Calculated properties

At the PBE0 level, the (11$\bar{2}$0) InGaMgO$_{4}$ surface (R3m) (5.0 Å thin film) shows a calculated band-gap energy of 3.86 eV. According to MEAM (force field), the (100) FeCo$_{2}$Ni$_{3}$ surface (C2/m) (4.0 Å thin film) has a surface energy σ of 1.75 J/m2. At the PET-MAD-S 1.6 (machine-learned potential) level, the (110) surface of TiS2 (I-42d) (7.6 Å film) shows a surface energy σ of -0.05 J/m2. At the PBE level, a sheet of PbS shows an average nearest-neighbor distance of 2.816 Å, a height difference Δz between the highest and lowest atoms of 2.429 Å and a mean interatomic distance between sulfur and its 4 nearest neighbouring atoms of 2.816 Å. At the PBEsol level, the (100) surface of Ga2Ta3 (P4/mbm) (3.4 Å film) shows a density of states N(E) averaged over approximately E$_{F}$ ± 0.2 eV of 0.991 states/eV per atom. At the PBEsol level, Si$_{3}$Ge$_{3}$N$_{8}$ (C2) shows a G$_{VRH}$ of 121.2 GPa, a Young's modulus (Voigt–Reuss–Hill average) of 309.0 GPa, a highest zone-center phonon frequency of the computed cell of 911.2 cm⁻¹ and a ΔE$_{mix}$ vs. I$\bar{4}$3d Ge$_{3}$N$_{4}$ and I$\bar{4}$3d Si$_{3}$N$_{4}$ of 1.131 meV/atom. At the SevenNet-0 (machine-learned potential) level, Ti$_{2}$ZrRuO$_{8}$ (Immm) shows a G$_{VRH}$ of 70.80 GPa, a Young's modulus (Voigt–Reuss–Hill average) of 190.2 GPa, a highest zone-center phonon frequency of the computed cell of 730.1 cm⁻¹, a ΔE$_{mix}$ vs. Cmmm TiRuO$_{4}$ and Cmmm TiZrO$_{4}$ of 9.658 meV/atom, a Poisson's ratio (Voigt–Reuss–Hill average) of 0.343 and a longitudinal sound speed in the polycrystalline material of 7.674 km/s. According to PET-OMAD-S (machine-learned potential), TiVC$_{2}$ (P4/mmm) has an average volume per atom of 9.3 Å³ per atom. According to r²SCAN+SOC, WRuSi (P31m) (remark: doubtful: the average over energy may be far from the value at the Fermi level itself, and can even change the other way) has a density of states N(E) averaged over approximately E$_{F}$ ± 0.4 eV of 0.781 states/eV per atom. At the LAK level, Fe$_{6}$Co$_{4}$NiPd (I4/mmm) shows a density of states N(E) averaged over approximately E$_{F}$ ± 0.4 eV of 0.467 states/eV per atom, a spin polarisation in the vicinity of the Fermi level of -53.13 % and a max. atomic spin moment m$_{s}$ of 3.179 μ_B. According to PBEsol, a S-on-I substitution ($\mathrm{S_{I}}$) in a sheet of CdI$_{2}$ (with 12.5% sulfur and +1% equibiaxial strain in the sheet plane) has a net spin magnetic moment per cell of 1 μ_B and a max. atomic spin moment m$_{s}$ of 0.334 μ_B. According to PBEsol, a Cr-on-Mn substitution ($\mathrm{Cr_{Mn}}$) (site 1 of 2) in MgMn$_{4}$O$_{6}$ (P$\bar{1}$) (1 out of 12) has a net spin magnetic moment per cell of 3 μ_B and a max. atomic spin moment m$_{s}$ of 3.605 μ_B. At the optB88-vdW level, the (010) surface of brookite TiO2 (Pbca) (4.6 Å film) shows a calculated band-gap energy of 3.33 eV. Experimentally, bulk TiO2 (brookite, Pbca) has a band gap of 3.0 eV. According to vdW-DF-cx, the (11$\bar{2}$0) Al$_{2}$PAs surface (R3m) (7.9 Å thin film) (remark: doubtful: it includes the strain energy of another functional's geometry) has a surface energy σ of 1.03 J/m2. At the PBE level, TlI (Fm-3m) shows an average volume per atom of 45.2 Å³ per atom. As measured, TlI (Pm-3m) has a volume of 36.99 Å³/atom (diffraction). At the PBE level, TaNb$_{2}$Co$_{8}$Ni (Pmm2) shows a ΔE$_{f}$ of -0.21 eV/atom. At the PBEsol level, the (0001) surface of TiTa2 (P-3m1) (5.7 Å film) shows a surface energy σ of 2.84 J/m2. According to PBE+D3, a sheet of HAlO2 (Cmc21) (2 layers) has a cleavage energy of 1.17 J/m2. At the r2SCAN level, a B-on-Ge substitution ($\mathrm{B_{Ge}}$) in GeSi$_{2}$N$_{4}$ (I$\bar{4}$2d) (1 out of 4) shows a net spin magnetic moment per cell of 1 μ_B and a max. atomic spin moment m$_{s}$ of 0.071 μ_B. At the WC level, a (001) thin film of LiZn (approximately 7 Å thick, with Cd on the outermost Li sites) shows a work function φ of 3.91 eV. According to PBEsol, a free-standing 2D crystal of HfSnSeSTe$_{2}$ has a work function φ of 5.58 eV. At the PBE+D3(BJ) level, a free-standing 2D crystal of Hf$_{4}$TiSe$_{10}$ (C2/m) (number of layers: 1) shows an electron affinity of 5.25 eV. At the PBEsol level, CSi$_{3}$ (Cm) shows an average volume per atom of 14.9 Å³ per atom. According to HSE06, a neutral Se-on-Cd antisite defect ($\mathrm{Se_{Cd}}$) (site 1 of 6) in Cd$_{6}$SSe$_{3}$Te$_{2}$ (P3m1) (supercell of 36 atoms) has a calculated widest DOS gap near the Fermi level E$_{F}$ of 0.971 eV and a calculated gap between the highest occupied and lowest unoccupied levels of 0.971 eV.